First-principles data

Formula, Space group, Case, Theory, Remark, Calculated band gap [eV], experiment
GaAl₆Sb₃As₄, "R3m, No. 160", -, r²SCAN, -, 0.35, -
CuAu₂FrSe₂, "C2/m, No. 12", -, TASK, -, 2.38, -
Pt₂TiO₆, "P3̄1m, No. 162", -, GGA-PBEsol, -, 0.82, -
Ir₂HfTiY, "I4̄m2, No. 119", on the lattice of YTiNbIr2, HSE12, -, 0.00, -
Al₂Ru, "Fddd, No. 70", +0.75% uniaxial strain along [010], evGW0@r2SCAN, -, 1.08, "unstrained Al2Ru (Fddd): band gap = 0.3 eV (polycrystal, 95% dense, Arrhenius fit of resistivity above 500 K)"
GaIn₄AsSb₄, "Imm2, No. 44", at 6 GPa, BEEF-vdW, -, 0.00, -
Bi₂Mg₄O, "I4/mmm, No. 139", -, HSE06, -, 0.25, -
Al₃AgY₃Si₂, "P6̄2m, No. 189", -, HSE06, -, 0.00, -
TlNa₂PS₄, "I4̄2m, No. 121", -, GW (G0W0 from r2SCAN), -, 4.17, -
MoZnN₂, "P6₃/mmc, No. 194", -, r²SCAN, -, 0.48, -
Cu2SnSTeSe, P21, -, HSE06, -, 0.44, -
CaBr2, R-3m, on the lattice of CaCl2, r2SCAN+D4, -, 4.42, -
InPdZr₆, "Pm3̄, No. 200", -, GGA-PBEsol, -, 0.00, -
RbKCaSnO4, P2/m, +1.5% biaxial strain in the (001) plane, HSE06, -, 3.67, -
GeSn₃Te₃Se, "Amm2, No. 38", -, r²SCAN, doubtful: the gap is so narrow that the bands may be crossed or inverted, 0.12, -
AlGa₃N₄, "P4̄3m, No. 215", -0.8% uniaxial strain along [001], GGA-PBEsol, -, 2.28, "AlGa3N4 (alloy, P63mc): band gap = 3.95 eV (film, 106 nm, 300 K, spectroscopic ellipsometry)"
GaOsCl₆, "R3̄m, No. 166", -, MVS, not the ground state, 0.00, -
GaCu₂BS₄, "I4̄, No. 82", +3% uniaxial strain along [100], LC-ωPBE, -, 7.72, -
V₂NP, "P6₃/mmc, No. 194", -, HSE06, -, 0.00, -
Se2Br, C2/m, on the lattice of Se2Cl, TM, -, 0.77, -
SiC, Imm2, at 4 GPa, PBEsol+D3(BJ), -, 0.21, SiC (3C) at ambient pressure: band gap = 2.3 eV (indirect; same value listed for 0 K and room temperature)
Ta₄NbTi, "F4̄3m, No. 216", on the lattice of TiNbCr4, LDA (VWN), -, 0.00, -
Ga₅FeHf, "P4/mmm, No. 123", -3.6% uniaxial strain along [100], HSE12s, -, 0.00, -
SnHfO₄, "I4̄m2, No. 119", +0.8% biaxial strain in the (110) plane, M08-SO, -, 7.63, -
CoYP₂, "I4̄m2, No. 119", -, r²SCAN, -, 0.00, -
Na3TaS4, I-42m, -, HISS, -, 4.23, -
AlIrMnTa, "F4̄3m, No. 216", -, TM, doubtful: the gap is so narrow that the bands may be crossed or inverted, 0.07, -
Zr2N, I41/amd, "+4.5% biaxial strain in the (001) plane, other dimensions held", HSEsol, -, 0.00, -
Hg₂Br₃I, "Cm, No. 8", -, DD-r2SCANH, -, 4.08, -
WSTe, P3m1, -, HSE06, -, 0.00, -
AlAg₂MgBa, "Imm2, No. 44", -, HISS, -, 0.00, -
cubic TaC, -, -, rev-vdW-DF2, -, 0.00, -